Calculated properties

Compound & Symmetry & Case & Method & Remark & Result & experiment \\
\hline
wurtzite InSb & P63mc & Sb on In's site & DD-RSH-CAM & - & (+2/+1) level relative to the valence band maximum 0.20 eV; (+2/+1) level's depth below the conduction band minimum 0.25 eV; (+1/0) level relative to the valence band maximum 0.39 eV; (+1/0) level's depth below the conduction band minimum 0.06 eV & - \\
CsHg(CO₃)₂ & C2/c & - & HSE06 & - & magnitude of the largest O magnetic moment within atomic spheres 0.13 μB & - \\
lutetium orthoaluminate perovskite & - & positive charge carriers (holes) & HSE06+SOC & - & Seebeck coefficient S at T = 600 K and doping concentration 1e+18 cm⁻³ 739 μV K⁻¹; Seebeck coefficient S at T = 600 K and doping concentration 1e+19 cm⁻³ 541 μV K⁻¹; Seebeck coefficient S at T = 600 K and doping concentration 1e+20 cm⁻³ 347 μV K⁻¹; Seebeck coefficient S at T = 600 K and doping concentration 1e+21 cm⁻³ 175 μV K⁻¹ & - \\
RhPd₂Pt₉ & P4/mmm & - & r2SCAN+SOC & - & magnetocrystalline anisotropy energy per unit volume -2.17 MJ/m³; magnetic anisotropy ΔE -2.5 meV per magnetic atom & - \\
Zr₃O₃N₂ & Cmcm & carbon incorporated on the nitrogen sublattice, growth conditions giving the lowest defect formation energy & r2SCAN with HSE06 band edges & further charges may be stable & E_form at the VBM (q = +2) 0.21 eV & - \\
2D heterostructure BiBrTe/BiTeBr & - & - & r2SCAN+rVV10 with HSE06 band edges & - & band offset CBM(BiBrTe) − CBM(BiTeBr) 1.036 eV & - \\
K₄Cu₃PdF₁₂ & P4₂/mmc & - & r2SCAN+U & - & ⟨q_Bader⟩(K) 0.90 e; ⟨q_Bader⟩(Cu) 1.43 e; ⟨q_Bader⟩(Pd) 1.31 e; ⟨q_Bader⟩(F) -0.77 e & - \\
Rb4AuOI & Cmcm & - & r2SCAN+rVV10 & - & electric field gradient Vzz at Au -1.05 ×10²¹ V/m²; EFG asymmetry (Au) 0.87; unsigned quadrupole coupling constant (QCC) of Au 13.9 MHz; maximum gold nuclear quadrupole resonance (NQR) frequency 7.77 MHz & - \\
rubidium iron molybdate & P-3m1 & - & LDA & - & m_spin(Fe) 0.81 μB & RbFeMo2O8 (P-3): ordered moment = 3.9 μB (for Fe, 2 K, neutron diffraction) \\
U₂Pd₂In & P4/mbm & - & r2SCAN & - & spin-orbit-corrected formation energy per atom -0.451 eV/atom; D(EF) with spin-orbit interaction 1.14 per eV per atom & - \\
sodium ferrate(VI) & Cmcm & - & r2SCAN+SOC & - & Fe orbital moment for magnetization along the b axis -0.013 μB; μ_orb of Fe (spins ∥ a) -0.012 μB & - \\
SrAg₂AsS₄ & I222 & - & r2SCAN & - & E_f -0.6 eV/atom & - \\
sodium ditellurite & C2/c & cobalt incorporated on the tellurium sublattice, 8f (0.06, 0.5, 0.18) & r2SCAN with HSE06 band edges & further charges may be stable & zero-phonon line for electron capture in charge state 0 2.76 eV; dFC (electron capture, initial charge state 0) 1.29 eV; average phonon energy ⟨ħω⟩ for electron trapping at a defect of charge 0 63 meV; PL peak position for radiative electron capture by the 0 charge state 1.47 eV; emission linewidth at room temperature for electron capture by the 0 charge state 0.73 eV & - \\
NpRhIr₂B₂ & Cmmm & - & r2SCAN & - & electric field gradient Vzz at Rh -1.52 ×10²¹ V/m²; EFG asymmetry (Rh) 0.01; electric field gradient Vzz at Ir 11.4 ×10²¹ V/m²; EFG asymmetry (Ir) 0.86; unsigned quadrupole coupling constant (QCC) of Ir 225 MHz; maximum iridium nuclear quadrupole resonance (NQR) frequency 125 MHz & - \\
Ba₃Mg₂Cu₂Sb₄ & P-3m1 & positive charge carriers (holes) & HSE06+SOC & - & maximum power factor per unit relaxation time (PF/τ) for Seebeck magnitudes ≥ 100 μV/K at room temperature 2.4 ×10¹⁰ W/(m K² s) & - \\
Ge₂TeSe & R3m & interstitial tellurium, growth conditions giving the lowest defect formation energy & r2SCAN+rVV10 with HSE06 band edges & further charges may be stable & ΔHf (EF = E_VBM + Eg/2) 0.45 eV & - \\
amorphous O₀.₆La₀.₂Al₀.₂ & - & bismuth incorporated on the lanthanum site, site average & HSE06 & this method failed its lab check; a learned potential made the glass; only 1 of 6 sites gave a value & effective correlation energy U_eff at q = +1 -0.59 eV & - \\
Ca₃Mg₂Ni₁₃ & R-3m & - & r2SCAN+SOC & - & magnetocrystalline anisotropy energy per unit volume 0.32 MJ/m³; magnetic anisotropy ΔE 0.038 meV per magnetic atom; anisotropy field 3.6 T; magnetic hardness parameter 2.84; theoretical maximum energy product 10 kJ/m³ & - \\
LuNbO4 & P2/c & Lu on Nb's site, in the growth that favours it most & r2SCAN with HSE06 band edges & - & ΔHf (EF = E_VBM + Eg/2) 0.95 eV & - \\
AgFeO4 & P-1 & - & r2SCAN+U & - & dNN(O–O) 1.26 angstrom; shortest Fe–O bond length 1.81 angstrom; shortest Ag–O bond length 2.06 angstrom & - \\
Tl2PdF5 & P4/mmm & - & r2SCAN shifted to the HSE06 gap & - & Abbe number (νd) 4.6 & - \\
MnAuBr₄ & P-1 & - & r2SCAN+U+rVV10 & - & Mn 3d PDOS per atom integrated over occupied states 5.2; VBM-referenced center of mass of the occupied Mn 3d partial DOS -3.57 eV; Au 5d PDOS per atom integrated over occupied states 9.5; VBM-referenced center of mass of the occupied Au 5d partial DOS -3.21 eV; Br 4p PDOS per atom integrated over occupied states 5.4; VBM-referenced center of mass of the occupied Br 4p partial DOS -2.46 eV & - \\
Mg₂VAu₈ & C2/m & - & r2SCAN & - & EFG asymmetry (Mg) 0.19; electric field gradient Vzz at V 1.41 ×10²¹ V/m²; EFG asymmetry (V) 0.57 & - \\
NiPt₃ & Cmmm & - & r2SCAN+SOC & - & μ_orb of Ni (spins ∥ a) 0.032 μB; orbital magnetic moment of nickel with spins along c 0.006 μB & - \\